{"formula": "VHfO4", "sg": "P-421m, #113", "xc": "PBEsol", "mean atomic volume [Å3/atom]": 11.1}
{"formula": "InSb", "sg": "P4/mmm", "xc": "PET-MAD-S 1.6 (machine-learned potential)", "mean atomic volume [Å3/atom]": 28.6, "lab value": "InSb (F-43m): volume 33.98 Å³/atom (diffraction)"}
{"formula": "AgCo", "sg": "P-6m2, #187", "case": "-3.6% [1-100] uniaxial strain", "xc": "PBEsol", "mean atomic volume [Å3/atom]": 13.7}
{"formula": "YCo2NiSn2", "sg": "P-62m", "xc": "PBE", "mean atomic volume [Å3/atom]": 17.4}
{"formula": "ordered Ba0.5Sr0.5ZrO3", "sg": "Fm-3m, #225", "case": "(001) in-plane biaxial strain of -2.4%", "xc": "LDA", "mean atomic volume [Å3/atom]": 13.5}
{"formula": "ZrNbPb2O6", "sg": "P4/mmm, #123", "case": "(001) in-plane biaxial strain of +2%", "xc": "PBE", "mean atomic volume [Å3/atom]": 14.5}
{"formula": "L10 PtCo", "sg": "P4/mmm, #123", "xc": "SevenNet-0 (machine-learned potential)", "mean atomic volume [Å3/atom]": 13.6, "lab value": "volume 13.34 Å³/atom (diffraction)"}
{"formula": "rutile germanium dioxide", "xc": "PET-OMat-S+D3(BJ) (machine-learned potential)", "mean atomic volume [Å3/atom]": 9.6, "lab value": "volume 9.21 Å³/atom (diffraction)"}
{"formula": "SnHfZn2O6", "sg": "R3, #146", "xc": "SevenNet-l3i5 (machine-learned potential)", "mean atomic volume [Å3/atom]": 11.8}
{"formula": "W2CuCdO8", "sg": "P2, #3", "xc": "PBEsol", "mean atomic volume [Å3/atom]": 11.7}
{"formula": "ordered Na2Mo0.5W0.5O4", "sg": "F-43m, #216", "case": "-1.2% [110] uniaxial strain", "xc": "MACE-MPA-0 (machine-learned potential)", "mean atomic volume [Å3/atom]": 14.1}
{"formula": "Al2Ru", "sg": "I4/mmm, #139", "case": "(001) in-plane biaxial strain of -0.5%", "xc": "PBE", "mean atomic volume [Å3/atom]": 13.9}
{"formula": "GeC7", "sg": "P-43m, #215", "xc": "PBEsol", "mean atomic volume [Å3/atom]": 7.2}
{"formula": "HfNi2Si2", "sg": "I4/mmm", "case": "-1% biaxial strain in the (001) plane", "xc": "PBEsol", "mean atomic volume [Å3/atom]": 13.1}
{"formula": "rock-salt gallium arsenide", "xc": "rSCAN", "mean atomic volume [Å3/atom]": 18.9, "lab value": "GaAs (F-43m): volume 22.59 Å³/atom (diffraction)"}
{"formula": "Sn2Ir", "sg": "Fm-3m, #225", "xc": "rev-vdW-DF2", "mean atomic volume [Å3/atom]": 22.7, "lab value": "volume 21.22 Å³/atom (diffraction)"}
{"formula": "ordered BaHf0.5Zr0.5O3", "sg": "P4/mmm, #123", "case": "+1.5% [001] uniaxial strain", "xc": "PBEsol", "mean atomic volume [Å3/atom]": 14.7}
{"formula": "TaSi4C5", "sg": "P3m1, #156", "xc": "MACE-MPA-0 (machine-learned potential)", "mean atomic volume [Å3/atom]": 11.3}
{"formula": "Ti2AuCuSi4", "sg": "P-4m2", "xc": "PBEsol", "mean atomic volume [Å3/atom]": 14.2}
{"formula": "AgLi2F3", "sg": "C2/m, #12", "xc": "WC", "mean atomic volume [Å3/atom]": 10.7}
{"formula": "NbZr3O8", "sg": "P-4m2", "case": "at 1.5 GPa", "xc": "PBEsol", "mean atomic volume [Å3/atom]": 10.8}
{"formula": "Ge2SiN4", "sg": "I-42d", "case": "-1.5% biaxial strain in the (100) plane", "xc": "LDA", "mean atomic volume [Å3/atom]": 10.2}
{"formula": "ordered Sn0.375Si0.625", "sg": "P-43m, #215", "case": "+1.2% [111] uniaxial strain", "xc": "MACE-MPA-0 (machine-learned potential)", "mean atomic volume [Å3/atom]": 25.8}
{"formula": "Cd2K4CS2", "sg": "P4/mmm, #123", "case": "under 2 GPa", "xc": "r2SCAN", "mean atomic volume [Å3/atom]": 24.8}
{"formula": "W5Mo2", "sg": "Fmmm", "case": "+2.4% uniaxial strain along [010]", "xc": "EAM (force field)", "mean atomic volume [Å3/atom]": 16.0}
{"formula": "MgZnO2", "sg": "R-3m", "case": "+2% uniaxial strain along [0001]", "xc": "PBEsol", "mean atomic volume [Å3/atom]": 9.6}
{"formula": "ordered ZnSe0.75Te0.25", "sg": "Cm, #8", "xc": "PET-OMAD-S (machine-learned potential)", "mean atomic volume [Å3/atom]": 23.7}
{"formula": "NiAs-type aluminum arsenide", "case": "under 4 GPa", "xc": "PET-OMat-S (machine-learned potential)", "mean atomic volume [Å3/atom]": 17.8, "lab value": "AlAs (F-43m) at ambient pressure: volume 22.67 Å³/atom (diffraction)"}
{"formula": "Y2InGaO6", "sg": "R3", "case": "at 8 GPa", "xc": "LAK", "mean atomic volume [Å3/atom]": 12.6}
{"formula": "GaCuCl4", "sg": "P2/m, #10", "xc": "PET-OMAD-S+D3(BJ) (machine-learned potential)", "mean atomic volume [Å3/atom]": 19.5, "lab value": "GaCuCl4 (P-42c): volume 24.90 Å³/atom (288 K, diffraction)"}
{"formula": "TeO3 (tellurium trioxide)", "sg": "R-3c, #167", "case": "under 10 GPa", "xc": "PET-MAD-S 1.6 (machine-learned potential)", "mean atomic volume [Å3/atom]": 10.7, "lab value": "TeO3 (R-3c) at ambient pressure: volume 11.27 Å³/atom (diffraction)"}
{"formula": "WN (tungsten mononitride)", "sg": "P63/mmc, #194", "xc": "vdW-DF-cx", "mean atomic volume [Å3/atom]": 10.1, "lab value": "WN (P-6m2): volume 10.23 Å³/atom (diffraction)"}